compound	space group	theory	theoretical band gap [eV]	measured
MnPt2	Pnma	r2SCAN	0.00	-
TiFeAs	P4/nmm	r2SCAN	0.00	-
monoclinic Co₅Al₃O₁₂	No. 7	r²SCAN+U	2.09	-
Ca2AsN3	Cmc21	HSE06	3.98	-
AgCuSe	Cmcm	r²SCAN+rVV10	0.14	-
UO2	Fm-3m	HSE06	2.43	band gap = 2.1 eV
tetragonal CaCu₂S₂	No. 141	HSE06	2.80	-
Li4V3O8	P4332	r²SCAN+U	1.25	-
rhombohedral FeMo(SO₄)₃	No. 148	HSE06	1.45	-
rhombohedral Ti₅InC₄	No. 166	r2SCAN	0.00	-
cubic caesium sodium bismuth chloride	No. 225	HSE06	4.69	optical gap = 3.42 eV (UV-vis absorption)
tetragonal ordered Ba₀.₅Sr₀.₅O	No. 123	GW (G₀W₀@r²SCAN)	4.02	-